[a learned potential, quasi-harmonic to first order, on a structure that the potential relaxed and DFT didn't] BaMn2O(PO4)2 (Pnma, #62): α_c (300 K, MLIP) = -2.7 ppm/K
[DFT (r2SCAN)] Nb2MnFe3 (21-30) (P63/mmc, #194): surface energy per unit area = 2.7 J/m2
[DFT (r2SCAN)] MgZrN2 (I41/amd, #141): maximum directional lattice thermal conductivity at room temperature from the Boltzmann transport equation with r2SCAN = 13.10 W/(m K), increase in κ_L from natural abundance to isotopically pure at room temperature in r2SCAN = 2.1 %
[DFT (r2SCAN)] Ba7Al13 (P-3m1, #164): net magnetic moment μ = 0.0 μB/atom
[Boltzmann equation in the hybrid HSE06] scheelite-type CaWO4, temperature: 300: average κ_L at room temperature (HSE06, BTE) = 2.37 W/(m K), lattice thermal conductivity along the least conductive direction at room temperature (BTE, HSE06) = 2.30 W/(m K), lattice thermal conductivity anisotropy ratio κ_max/κ_min at room temperature (BTE, HSE06) = 1.05, HSE06 mean relative line width of the phonon modes at room temperature from the Peierls-Boltzmann equation = 3.16 %, fractional contribution of the wave-like channel to κ_ph at room temperature (BTE, HSE06 force constants) = 14.64 % [measured: thermal conductivity 4.6 W/(m K) (single crystal)]
[DFT (r2SCAN)] Al2WO6 (P42/mnm, #136), temperature: 300: κ_L,c(300 K) from DFT (r2SCAN) + phonon BTE = 12.35 W/(m K)
[G₀W₀@r2SCAN, before the exciton] α-Li3BN2: one-shot GW bandgap before subtracting the exciton binding energy = 5.68 eV
[DFT (r2SCAN)] SrCoGa4 (Pmma): bulk modulus = 64 GPa
[hybrid DFT (HSE06)] beta-AgGaO2: theoretical lowest direct bandgap = 1.96 eV [measured: band gap 2.2 eV (powder)]
[DFT (r2SCAN)] Ti3VC3N (R3m): volume per atom = 10 Å³/atom
[DFT (r2SCAN)] Na3InO3 (P21/c, #14): calculated density = 3.68 g/cm3, energy relative to competing phases = 53 meV atom⁻¹, E_coh = 3.62 eV/atom
[DFT (r2SCAN)] Lu2Mo4O15 (P21/c): volume per atom = 15 Å³/atom
[r2SCAN+U] CuV(PO4)2 (P21/m, #11): G-modulus = 44 GPa, Young's modulus of elasticity = 104 GPa
[DFT (r2SCAN)] Ti3Ta2C4 (201) (C2/m, #12): work function = 3.5 eV
[r2SCAN, from the optical spectrum] Sc3Mg4Al (Im-3m): intraband plasma frequency = 3.73 eV
[r2SCAN, with independent particles] BaMgPb (P4/nmm, #129): film extinction coefficient at 365 nm = 3.19, thin-film refractive index (n) at λ = 365 nm = 2.16
[DFT-PBEsol] Ba4Nb2O9 (P-62m, #189): calculated density = 5.76 g/cm3, energy relative to competing phases = 15 meV atom⁻¹
[Meep, on r2SCAN] SrAgGe2 (Cmcm): extinction ratio of the wire-grid polariser at a wavelength of 365 nm = 25.3 dB, wire-grid polarizer transmittance at 365 nm = 65 %
[DFT-PBEsol] HfTa3C4 (Cmmm, #65): bulk modulus = 322 GPa
[DFT (r2SCAN)] ScNb3O9 (10-2) (P21/m, #11): surface energy per unit area = 0.8 J/m2
[DFT (r2SCAN)] Lu2MgS4 (Fd-3m, #227): bulk modulus = 70 GPa
[DFT (r2SCAN)] Tb2Co2In (Cmmm, #65): ΔH_f = -0.4 eV/atom
[time-dependent r2SCAN] SrLaNiRuO6 (Pc, #7): main EELS peak energy (TDDFT) = 31.0 eV
[phonons alone in r2SCAN, at 300 K] Ni4BeZn3 (P4/mmm, #123): r2SCAN electron mean free path at room temperature, including any spin-orbit correction = 25.1 nm, phonon contribution to the electrical resistivity at room temperature = 4.59 μΩ cm
[r2SCAN+rVV10] ordered ZnSiAs0.5P1.5 (C2, #5): highest AO figure of merit for longitudinal acoustic waves = 14.08 10⁻¹⁵ s³/kg, max. Brillouin FOM (n⁷p²/ρv) = 113 10⁻⁹ m² s/kg, orientation-averaged dn/dp = -3.06 10⁻³ per GPa, maximum stress-optic constant C = 25.85 per TPa
[r2SCAN+rVV10] YTeSe (C2/m, #12): G-modulus = 17 GPa, Young's modulus of elasticity = 46 GPa
[DFT (r2SCAN)] Ba3Sn2O7 (I4/mmm), temperature: 300: κ_L,c(300 K) from DFT (r2SCAN) + phonon BTE = 3.36 W/(m K)
[DFT (r2SCAN)] Pu2Sn (P63/mmc, #194): ΔH_f = -0.6 eV/atom
[DFT (r2SCAN)] Mg2Ge3O8 (110) (P4332, #212): surface energy per unit area = 1.5 J/m2
[Boltzmann equation in r2SCAN+U] Cu3MgV4O14 (P1) (remark: without scattering by spins): lattice thermal conductivity anisotropy κ_max/κ_min at room temperature (r2SCAN+U, BTE) = 1.97, lattice thermal conductivity along the least conductive direction at room temperature (BTE, r2SCAN+U) = 0.98 W/(m K), r2SCAN+U direction-averaged lattice thermal conductivity κ_L at room temperature = 1.58 W/(m K)
[r2SCAN+rVV10] Y2GaS (010) (Cmcm, #63): surface energy per unit area = 0.9 J/m2
[DFT (r2SCAN)] Sc6In2O (Fm-3m, #225): ΔH_f = -1.0 eV/atom